Computed values

[PBEsol] NaCl-type LuS: a-axis lattice constant = 5.307 Å, crystallographic density Dx = 9.198 g cm⁻³, average nearest-neighbor distance = 2.654 Å, min. S–1NN distance = 2.654 Å, maximum distance from S to its first-shell neighbors = 2.654 Å; vs expt.: a = 5.348 Å (diffraction)
[PET-OMAD-S (machine-learned potential)] WNbRh3Al7 in P312: atomic volume = 15 Å³ per atom
[r2SCAN+D3(BJ)] cubic LaAlO3 in Pm-3m, at 3 GPa: atomic volume = 11 Å³ per atom; vs expt.: LaAlO3 (Pm-3m) at ambient pressure: volume = 11.08 Å³/atom (diffraction)
[vdW-DF-C09] TiO2 in P3121, +2% biaxial strain in the (0001) plane, other dimensions held: calculated E_gap = 3.3 eV; vs expt.: unstrained TiO2 (anatase, I41/amd): band gap = 3.2 eV
[PBEsol+D3(BJ)] wurtzite GaAs in P63mc, -2.4% uniaxial strain along [1-100]: strain energy = 4.717 meV atom⁻¹, σ (uniaxial, tension positive) = -2.787 GPa
[PBEsol] TaCr3Si4 in R3: crystallographic density Dx = 7.274 g cm⁻³, average nearest-neighbor distance = 2.343 Å, a-axis lattice constant = 6.566 Å, lattice constant c = 8.240 Å, mean distance between the tantalum site and the 13 closest atoms = 2.694 Å
[MS2] SnCdSe2 in P4/mmm, +2.4% uniaxial strain along [001], other dimensions held (remark: doubtful: the differences between the cells may be largely numerical noise or rounding): density of states within about 0.2 eV of the Fermi energy = 0.195 states/eV per atom
[revPBE+D3(BJ)] SnMgO2, sheet: calculated smallest direct gap = 3.223 eV
[vdW-DF-cx] BiIn3O6 in R3, +1% uniaxial strain along [11-20]: calculated smallest direct gap = 2.237 eV
[rev-vdW-DF2] ordered Hg0.5Zn0.5SnO2 in P4mm: crystallographic density Dx = 7.358 g cm⁻³, average nearest-neighbor distance = 2.164 Å, a-axis lattice constant = 3.931 Å, lattice constant c = 8.285 Å, mean distance between the mercury site and the 4 closest atoms = 2.917 Å
[PET-OMAD-S (machine-learned potential)] Ca2GaIn in Amm2 (remark: without LO-TO splitting): maximum zone-center phonon frequency (no LO-TO splitting) = 195 cm-1
[PBE] Cd3Pb3Se2Te4 in P3m1: hole conductivity effective mass (directional harmonic mean) = 0.382 mₑ
[PBE] SrCuHfO4 in I4mm: calculated E_gap = 0.0 eV
[PBE] LaHF in F-43m, at 12 GPa (remark: without LO-TO splitting): maximum zone-center phonon frequency (no LO-TO splitting) = 977 cm-1
[SCAN] LaPbAlTiO6 in P4/nmm (remark: doubtful: it includes the strain energy of another functional's geometry): formation energy = -3.1 eV/atom
[PET-OMat-S (machine-learned potential)] CrB in Cmcm, -1% uniaxial strain along [010]: atomic volume = 8 Å³ per atom; vs expt.: unstrained CrB (Cmcm): volume = 8.55 Å³/atom (diffraction)